DFT results

| crystal | symmetry | expt. | theory | result |
|---|---|---|---|---|
| MoBTe3 | P-3m1, no. 164 | - | r²SCAN+D4 | density-of-states mass of the electrons 2.79 mₑ; electrons' least distance to the next band, among the states near their edge 0.00 eV; electron mass in the lightest direction 0.60 mₑ; electrons' distance to the next band at their edge 0.00 eV; density-of-states mass of the holes 1.30 mₑ; holes' least distance to the next band, among the states near their edge 0.03 eV |
| TiBa2PoO6 | Fm-3m, no. 225 | - | r²SCAN | density-of-states mass of the electrons 4.44 mₑ; electron mass in the lightest direction 2.05 mₑ; electron mass in the heaviest direction 2.05 mₑ; electrons' distance to the next band at their edge 0.16 eV; density-of-states mass of the holes 1.07 mₑ; hole mass in the lightest direction 0.43 mₑ |
| CdI2-type silicon(IV) sulfide | - | - | r²SCAN+rVV10 | density-of-states mass of the electrons 2.36 mₑ; electron mass in the lightest direction 0.27 mₑ; electron mass in the heaviest direction 4.33 mₑ; electrons' distance to the next band at their edge 3.67 eV; density-of-states mass of the holes 3.98 mₑ; hole mass in the lightest direction 0.41 mₑ |
| half-Heusler YNiBi | F-43m | hole mass = 0.4 m_e (powder, 300 K, density-of-states mass from Seebeck and Hall data) | r²SCAN+rVV10 | density-of-states mass of the electrons 2.67 mₑ; electron mass in the lightest direction 0.62 mₑ; electron mass in the heaviest direction 0.62 mₑ; electrons' distance to the next band at their edge 2.18 eV; density-of-states mass of the holes 0.85 mₑ; hole mass in the lightest direction 0.28 mₑ |
| monoclinic lanthanum disulphide | - | - | r²SCAN | density-of-states mass of the electrons 0.45 mₑ; electron mass in the lightest direction 0.38 mₑ; electron mass in the heaviest direction 0.64 mₑ; electrons' distance to the next band at their edge 1.32 eV; density-of-states mass of the holes 1.95 mₑ; hole mass in the lightest direction 0.31 mₑ |
| HgAgPS4 | Pc, no. 7 | - | r²SCAN | density-of-states mass of the electrons 0.32 mₑ; electron mass in the lightest direction 0.29 mₑ; electron mass in the heaviest direction 0.41 mₑ; electrons' distance to the next band at their edge 0.39 eV; density-of-states mass of the holes 1.02 mₑ; hole mass in the lightest direction 0.72 mₑ |
| RbI2 | P-1, no. 2 | - | r²SCAN | density-of-states mass of the electrons 2.74 mₑ; electron mass in the lightest direction 0.09 mₑ; electrons' distance to the next band at their edge 0.13 eV; density-of-states mass of the holes 4.03 mₑ; hole mass in the lightest direction 1.10 mₑ; holes' distance to the next band at their edge 0.07 eV |
| VSr2N3 | C2/c, no. 15 | - | r²SCAN | density-of-states mass of the electrons 1.27 mₑ; electron mass in the lightest direction 0.40 mₑ; electron mass in the heaviest direction 3.84 mₑ; electrons' distance to the next band at their edge 0.24 eV; density-of-states mass of the holes 2.70 mₑ; hole mass in the lightest direction 0.90 mₑ |
| lead(II) orthovanadate | R-3m, no. 166 | - | r²SCAN+rVV10 | density-of-states mass of the electrons 11.40 mₑ; electron mass in the lightest direction 4.96 mₑ; electron mass in the heaviest direction 5.09 mₑ; electrons' distance to the next band at their edge 0.00 eV; density-of-states mass of the holes 6.85 mₑ; hole mass in the lightest direction 1.45 mₑ |
| Tl4As2O7 | P-3m1, no. 164 | - | r²SCAN | density-of-states mass of the electrons 0.72 mₑ; electron mass in the lightest direction 0.44 mₑ; electron mass in the heaviest direction 0.53 mₑ; electrons' distance to the next band at their edge 1.64 eV; density-of-states mass of the holes 4.96 mₑ; hole mass in the lightest direction 0.71 mₑ |
| TlIn2Br3 | Cmcm | - | r²SCAN | density-of-states mass of the electrons 0.45 mₑ; electron mass in the lightest direction 0.19 mₑ; electron mass in the heaviest direction 0.41 mₑ; electrons' distance to the next band at their edge 0.76 eV; density-of-states mass of the holes 0.77 mₑ; hole mass in the lightest direction 0.18 mₑ |
| ScOBr | Pmmn | - | r²SCAN+D4 | density-of-states mass of the electrons 3.41 mₑ; electrons' least distance to the next band, among the states near their edge 0.31 eV; electron mass in the lightest direction 0.80 mₑ; electrons' distance to the next band at their edge 0.38 eV; density-of-states mass of the holes 5.19 mₑ; holes' least distance to the next band, among the states near their edge 0.00 eV |
| In3ICl2 | Cmcm, no. 63 | - | r²SCAN+rVV10 | density-of-states mass of the electrons 1.32 mₑ; electron mass in the lightest direction 0.39 mₑ; electron mass in the heaviest direction 0.62 mₑ; electrons' distance to the next band at their edge 0.74 eV; density-of-states mass of the holes 0.81 mₑ; hole mass in the lightest direction 0.25 mₑ |
| Lu2CBr2 | R-3m, no. 166 | - | r²SCAN+D4 | density-of-states mass of the electrons 2.23 mₑ; electrons' least distance to the next band, among the states near their edge 3.41 eV; electron mass in the lightest direction 0.35 mₑ; electron mass in the heaviest direction 12.18 mₑ; electrons' distance to the next band at their edge 3.63 eV; density-of-states mass of the holes 3.39 mₑ |
| SnSr3S4 | R3m, no. 160 | - | r²SCAN | density-of-states mass of the electrons 0.89 mₑ; electron mass in the lightest direction 0.43 mₑ; electron mass in the heaviest direction 0.49 mₑ; electrons' distance to the next band at their edge 0.09 eV; density-of-states mass of the holes 0.22 mₑ; hole mass in the lightest direction 0.20 mₑ |
| Ti2HfLi6N6 | P-3, no. 147 | - | r²SCAN | density-of-states mass of the electrons 3.76 mₑ; electron mass in the lightest direction 0.73 mₑ; electron mass in the heaviest direction 6.98 mₑ; electrons' distance to the next band at their edge 0.84 eV; density-of-states mass of the holes 1.71 mₑ; hole mass in the lightest direction 0.50 mₑ |
| FeGa4As4Se | Cm | - | r²SCAN+rVV10 | density-of-states mass of the electrons 2.44 mₑ; electron mass in the lightest direction 1.05 mₑ; electron mass in the heaviest direction 14.84 mₑ; electrons' distance to the next band at their edge 0.30 eV; density-of-states mass of the holes 0.92 mₑ; hole mass in the lightest direction 0.23 mₑ |
| Cr2SeSBr2 | Pmm2 | - | r²SCAN+rVV10 | density-of-states mass of the electrons 2.70 mₑ; electron mass in the lightest direction 0.20 mₑ; electron mass in the heaviest direction 23.71 mₑ; electrons' distance to the next band at their edge 0.19 eV; density-of-states mass of the holes 1.26 mₑ; hole mass in the lightest direction 0.24 mₑ |
| Zr2RhIrBi2 | P-4m2 | - | r²SCAN+D4 | density-of-states mass of the electrons 0.30 mₑ; electrons' least distance to the next band, among the states near their edge 0.25 eV; electron mass in the lightest direction 0.32 mₑ; electron mass in the heaviest direction 0.37 mₑ; electrons' distance to the next band at their edge 0.34 eV; density-of-states mass of the holes 1.67 mₑ |
| In2BaSe4 | Pnma, no. 62 | - | r²SCAN+rVV10 | density-of-states mass of the electrons 0.12 mₑ; electron mass in the lightest direction 0.11 mₑ; electron mass in the heaviest direction 0.17 mₑ; electrons' distance to the next band at their edge 0.38 eV; density-of-states mass of the holes 5.83 mₑ; hole mass in the lightest direction 1.00 mₑ |
| HgCdI4 | P-4m2 | - | r²SCAN | density-of-states mass of the electrons 0.28 mₑ; electron mass in the lightest direction 0.27 mₑ; electron mass in the heaviest direction 0.34 mₑ; electrons' distance to the next band at their edge 1.51 eV; density-of-states mass of the holes 2.35 mₑ; hole mass in the lightest direction 1.06 mₑ |
| iron monoselenide | P4/nmm, no. 129 | - | r²SCAN | density-of-states mass of the electrons 7.18 mₑ; electron mass in the lightest direction 2.08 mₑ; electron mass in the heaviest direction 6.39 mₑ; electrons' distance to the next band at their edge 0.25 eV; density-of-states mass of the holes 4.08 mₑ; hole mass in the lightest direction 1.40 mₑ |
| Ga5ZnSe6 | P-3m1, no. 164 | - | r²SCAN+D4 | density-of-states mass of the electrons 0.16 mₑ; electrons' least distance to the next band, among the states near their edge 0.09 eV; electron mass in the lightest direction 0.14 mₑ; electron mass in the heaviest direction 0.30 mₑ; electrons' distance to the next band at their edge 0.26 eV; density-of-states mass of the holes 0.88 mₑ |
| BiLiO2 | P2/c, no. 13 | - | r²SCAN | density-of-states mass of the electrons 0.95 mₑ; electron mass in the lightest direction 0.28 mₑ; electron mass in the heaviest direction 2.84 mₑ; electrons' distance to the next band at their edge 0.17 eV; density-of-states mass of the holes 2.73 mₑ; hole mass in the lightest direction 1.09 mₑ |